How well do first-principles methods describe Sb8Te9 (R-3m)?

Lattice constant c
- experiment: 102.69 Å (293 K, diffraction)
- calculated, PBE+D3(BJ): 100.3 Å

Volume
- experiment: 31.85 Å³/atom (293 K, diffraction)
- calculated, rev-vdW-DF2: 32.53 Å³/atom
- calculated, r2SCAN+rVV10: 32.54 Å³/atom
- calculated, r2SCAN: 33.82 Å³/atom
- calculated, r2SCAN+D4: 32.79 Å³/atom
- calculated, revPBE+D3(BJ): 30.77 Å³/atom
- calculated, PBE+D3(BJ): 31.27 Å³/atom
- calculated, HSE06+D3: 30.16 Å³/atom
- calculated, PET-MAD-S 1.6+D3(BJ) (machine-learned potential): 32.4 Å³/atom
- calculated, LDA: 31.2 Å³/atom

Lattice constant a
- experiment: 4.274 Å (293 K, diffraction)
- calculated, PBE+D3(BJ): 4.285 Å